First-principles data

LDA on r2SCAN+rVV10 geometries run on shorted capacitor of monoclinic (P21/c) ZrO2 (001) between Ni(001) electrodes, 8 cation planes thick, clamped to the polar phase's lattice, twofold axis a along the polar phase's long axis, fcc Ni strained to fit the film, abrupt single-domain model (remark: not checked against measurements) finished: out-of-plane electric field strength in the film = 0.0 MV/cm
ωB97M-V/C-PCM//B3LYP-D4 run on aqueous oxidation of the Si-H bond of Si(OSiH3)2(SiH3)-H (a cluster model of silicon's native oxide) by ClO⁻, 3 further explicit waters, etchant at 1 mol/L, multistep oxidation (remark: this method missed its lab check) finished: complexation free energy at 25 °C (reactant complex minus separated reactants) = 32.0 kJ/mol, ΔG_IM relative to the sum of the isolated reactants (adduct intermediate, T = 25 °C) = 14.7 kJ/mol, Gibbs energy of the second transition state relative to the separated reactants, H–O forms, Si–H breaks and O–Cl breaks, 25 °C = 65.5 kJ/mol, product-complex free energy at 25 °C, referenced to the free reactants = -412.3 kJ/mol
PBEsol on r2SCAN geometries run on excess Ru atom in non-crystalline W50Si20N30, relaxed from the largest voids, mean over sites (remark: not checked against measurements; a learned potential made the glass; an estimate, as the glass settled further at some sites) finished: incorporation energy with respect to bulk Ru = 0.26 eV
r2SCAN + one-dimensional multiphonon theory with HSE06 coupling run on alpha-quartz silica, nearest-neighbor C_O–F_O pair, net spin 1 μB at charge +2 and 0 μB at charge +1, in a metastable form at charge +1 (remark: one charge is never the lowest (negative U); a lower electronic state was found; the pair isn't bound at some charges; one vibration describes it poorly; other routes probably dominate; such values missed their lab check badly, and real capture can be far faster) finished: direct multiphonon electron capture cross-section at room temperature, charge state +2 = 7.5e-23 cm²
RPBE run on a single Ti adatom on Ir(111) under 3% of biaxial compression (remark: not checked against measurements) finished: E_d (hopping, easiest direction) = 0.326 eV
DD-PBE0 on HSE06 geometries run on beta-gallium oxide (C2/m), Mn_Ga defect, charge -1, spin 5/2, on the Ga site with 6 O at a mean 2.00 Å, about Cs symmetry, nucleus: O with 3 Ga at 1.84 to 2.03 Å and 1 Mn at 2.25 Å, 2.25 Å from the atom with the most spin, mean of 3 alike finished: ¹⁷O Fermi contact term = -7.83 MHz, ¹⁷O anisotropic HFCC A_aniso (A∥ = A_iso + 2A_aniso) = -1.29 MHz, C_Q(¹⁷O) = 3.74 MHz, integrated spin magnetization in the atom's Voronoi volume = 0.044 electrons
r2SCAN+rVV10 run on polar orthorhombic (Pca21) HfO2 with C on 1.56% of the anion sites and compensating vacancies on 1.56% of the O sites, stress-free, Hf32CO62 cell, lowest unconstrained path found for polarization reversal in 32 formula units finished: transition-state volume per cation = 33.22 Å^3, calculated band gap E_g (at the transition state) = 3.48 eV
PBEsol run on Co (cobalt) (P63/mmc), in tension along [10-11], other stresses relaxed finished: magnetic moment per 2-atom cell at 8.1% tensile strain = 3.22 μB, magnetic moment per 2-atom cell at 8.8% tensile strain = 3.23 μB, magnetic moment per 2-atom cell at 10% tensile strain = 3.23 μB
r2SCAN ΔSCF run on amorphous form of InGaZnO4, Ga atom (neighbours O at 1.83, 1.90 and 1.91 Å; H at 1.52 Å; nearest metal Zn at 2.85 Å; 1.52 Å from the defect) at an O vacancy holding one H (charge -1; as H on metal; the missing O was bonded to 1 In, 1 Ga and 1 Zn; nearest metals Zn at 1.7 Å, In at 1.9 Å, Ga at 2.3 Å, Ga at 2.6 Å and Ga at 3.1 Å) (remark: not checked against measurements; a learned potential made the glass; it may ionize in a larger cell; metals trap two of the electrons, and in HSE06 such forms are almost never as stable as charge +1; without the cell's charged background, about 0.2 eV higher per unit of positive charge) finished: Ga 2p chemical shift in binding energy, referenced to the average of all Ga sites in the defect-free film = -0.33 eV
r2SCAN ΔSCF on r2SCAN+rVV10 geometries run on bare (0001) β-Si3N4, C atom (in CHO; bonded to H and O, and to N of the surface) of reacted HCOOH (split into OH (on Si) and CHO (on N and Si)), coverage 0.67 per nm² (remark: not checked against measurements; the surface is metastable, as it has a lower form; other products may be lower) finished: initial-state part of the C 1s BE shift, referenced to C bonded to H and 2 O in gaseous HCOOH = 1.38 eV
G0W0@ωB97X-D3(BJ)//ωB97X-D3(BJ) run on gaseous GaF3(py), name: trifluoro(pyridine)gallium (remark: not checked against measurements) finished: electron binding energy of occupied level 14, numbered downward from the highest with degenerate levels taken together = 17.8 eV, electron binding energy of occupied level 15, numbered downward from the highest with degenerate levels taken together = 19.4 eV, electron binding energy of occupied level 16, numbered downward from the highest with degenerate levels taken together = 22.1 eV, electron binding energy of occupied level 17, numbered downward from the highest with degenerate levels taken together = 25.9 eV, electron binding energy of occupied level 18, numbered downward from the highest with degenerate levels taken together = 26.7 eV, electron binding energy of occupied level 19, numbered downward from the highest with degenerate levels taken together = 26.8 eV
TASK run on interstitial C near the interface of SiO2 on 4H-SiC(1-100), 0.6 Å into the amorphous SiO2 from interface 2, bonded to 1 C + 1 O at charge +2, bonded to 1 C + 2 Si at charge -2 (remark: one site in one model; the same calculation in HSE06 missed its lab check) finished: effective correlation energy U_eff at charge state +1 = 1.26 eV, effective correlation energy U_eff at charge state 0 = 1.17 eV
HSE06 run on Ga vacancy near the HfO2/GaAs(110) interface, 1.1 Å into the GaAs from interface 2, the lower (110) face of GaAs against HfO2, at a site bonded to 3 As + 1 O (remark: one site in one model; a metastable level; includes a wider rearrangement of the stack; not converged with the cell's size; this method missed its lab check) finished: ε_vert(-2→-3) − E_VBM(GaAs) = 0.66 eV, relaxation energy after the vertical transition from charge -2 to -3 = 0.33 eV, ε_vert(-3→-2) − E_VBM(GaAs) = 0.09 eV, relaxation energy after the vertical transition from charge -3 to -2 = 0.24 eV, mass-weighted displacement ΔQ between charge states -2 and -3 = 3.7 amu^½ Å
ωB97M-V/SMD//B3LYP-D4 run on the first transition state in the aqueous cleavage of the Si-C bond of SiF3-CH2Si(OH)3 (a cluster model of SiC or SiCO) by acid hydrolysis with H3O⁺, 3 further explicit waters, etchant at 1 mol/L, associative path; at this point: Si-O forms and H transfer finished: Si-C Wiberg bond order (bond to the leaving group) = 0.76, charge of the central Si in Knizia's intrinsic atomic orbital scheme = 1.97 e, net atomic charge of the leaving C from IAO population analysis = -1.19 e, WBI(Si–O, forming) = 0.26
LDA on rescaled PBEsol geometries run on Pt (platinum) (Fm-3m), (701) face, unreconstructed, vicinal to (100) (remark: not checked against measurements) finished: surface energy γ = 2.47 J/m2 [lab value: Pt (Fm-3m): mean surface energy = 2.49 J/m² (by extrapolating the liquid's surface tension to 0 K)]
HSE06//r2SCAN+rVV10 run on fluorinated anatase TiO2(101), with 5.2 terminal F and 5.2 bridging F per nm², after adsorbing 5.2 HF per nm², removal of one surface atom as H2O(g), 1.16 nm² cell (remark: not checked against measurements; a rebuilt layer, which a real surface needn't reach; an upper bound) finished: removal energy at the easiest site found, with any ligands taken from the surface = 2.26 eV